First-principles data

With BEEF-vdW, we obtain for the (10-10) surface of FeAl6Si2 [P-62m] (5.8 Å film) a mean density of states in a window of roughly ±0.2 eV centred on EF of 0.461 states/eV per atom, a spin polarisation near the Fermi level of -19.68 % and a maximum spin magnetic moment on a single atom of 0.772 Bohr magnetons. With PBEsol, we obtain for Ni7 Ru1 [Fm-3m, no. 225] a mean density of states in a window of roughly ±0.4 eV centred on EF of 1.613 states/eV per atom, a spin polarisation near the Fermi level of -35.37 % and a maximum spin magnetic moment on a single atom of 0.791 Bohr magnetons. Calculations on a neutral Mn-on-Si antisite in Mn4 Si2 Y1 [Cmmm, no. 65] (28-atom supercell, referenced to the pure elements) with r2SCAN (remark: doubtful: a missing or small moment may come from starting with too little spin, or none) yield a formation energy E_f of 2.8 eV. Calculations on a sheet of BiSb3S3Te3 [Pm] (1 layer) with r2SCAN+D3(BJ) (remark: doubtful) yield a conduction band minimum below the vacuum level of 4.4 eV. With HSEsol, we obtain for the (10-10) surface plane of Ba1 Ga1 Pd2 [P63/mmc, no. 194] (7.6-Å-thick slab) a vacuum work function of 3.1 eV. With PBEsol+DMFT, we obtain for a neutral Cl-on-Ge antisite in Cl4 Ge1 Mn1 [C2/m, no. 12] (supercell of 36 atoms) a largest lasting magnetic moment of any d shell in the paramagnetic regime of 4.861 Bohr magnetons and a maximum equal-time d-shell moment of 4.875 Bohr magnetons. Calculations on a Ga-on-Ni substitution (site 6 of 6) in Co1 Fe1 Ni3 [P3m1, no. 156] (with 16.7% gallium) with PBEsol yield a lattice parameter along the a axis of 2.503 angstrom, a unit cell dimension c of 19.90 angstrom, an average distance from the dopant site to its 12 nearest neighbors of 2.497 angstrom and an atomic volume change ΔΩ/Ω0 of 2.551 %. With HSE06, we obtain for the (110) surface of SrAuAg [Pnma] (4.0 Å film) a vacuum work function of 3.0 eV. Calculations on TiPd9Al2 [P4/mmm] with HISS yield a mean density of states in a window of roughly ±0.4 eV centred on EF of 0.378 states/eV per atom. With PBEsol+D3, we obtain for the (100) surface of MgCu2GeSe4 [I-42m] (8.6 Å film) (remark: doubtful: it includes the strain energy of another functional's geometry) an E_surf of 1.1 J m-2. With PBEsol, we obtain for Sr2PtI [P21/m] (remark: without LO-TO splitting) a maximum zone-center phonon frequency (no LO-TO splitting) of 148 cm^-1. Calculations on a Si-on-C substitution in C2 Ta1 Ti1 [I41/amd, no. 141] (substitution level 1/16) with r2SCAN-L yield a mean density of states in a window of roughly ±0.4 eV centred on EF of 0.302 states/eV per atom. Calculations on a neutral N monovacancy (site 5 of 5) in ordered Ga0.4Al0.6N [R3m, no. 160] (40-atom supercell, referenced to the pure elements) with r2SCAN+D3(BJ)-ATM (remark: doubtful: it includes the strain energy of another functional's geometry) yield a formation energy E_f of 5.9 eV. With PBEsol, we obtain for Cu substituting for Hg in Hg2Zn5Se7 [Imm2] (1 in 4) an energy of substitution of 0.5 eV. With SCAN, we obtain for Rb2 Se5 [C2/m, no. 12] a calculated largest energy gap near the Fermi level of 1.129 eV and a calculated HOMO-LUMO gap of 1.129 eV. With HSE06, we obtain for the (010) surface plane of Al1 Ga1 S1 Se2 [Cc, no. 9] (23.0-Å-thick slab) a calculated lowest direct bandgap of 3.057 eV. With PBEsol, we obtain for B1 O2 Se1 Y1 [Cmc21, no. 36] a calculated largest energy gap near the Fermi level of 2.296 eV and a calculated HOMO-LUMO gap of 2.296 eV. In experiments on B1 O2 Se1 Y1 (Cmc21), the band gap is 3.45 eV (optical). Calculations on the (10-10) surface plane of Ga1 Mg2 [P-62m, no. 189] (6.7-Å-thick slab) with LDA (remark: doubtful: it includes the strain energy of another functional's geometry) yield an E_surf of 0.9 J m-2. With optB86b-vdW, we obtain for the (001) surface of Ir2Rh [I41/amd] (22.9 Å film) (remark: doubtful: it includes the strain energy of another functional's geometry) an E_surf of 3.1 J m-2. With r2SCAN, we obtain for a slab cut parallel to the (110) plane of Pd1 Pt1 Sc1 Zr1 (~9 Å thick, outermost Pd replaced by Ni) a vacuum work function of 3.5 eV. Calculations on the (10-10) surface plane of Cu1 Fe2 Rh3 [P-3m1, no. 164] (3.6-Å-thick slab) with HSE06 yield a calculated bandgap energy of 0.0 eV. With HSE06, we obtain for a K-on-Sr substitution (12-fold site) in In1 Sr6 Zn1 [C2/m, no. 12] (substitution level 1/24) a mean density of states in a window of roughly ±0.4 eV centred on EF of 0.728 states/eV per atom. Calculations on β-Cu2V2O7 [C2/c] with r2SCAN (remark: not the ground state) yield a net magnetic moment μ of 0.2 μB/atom. Calculations on a neutral Ta vacancy in Ta2WV3C6 [C2/m] (24-atom cell) with HSE06 yield a mean density of states in a window of roughly ±0.4 eV centred on EF of 0.294 states/eV per atom.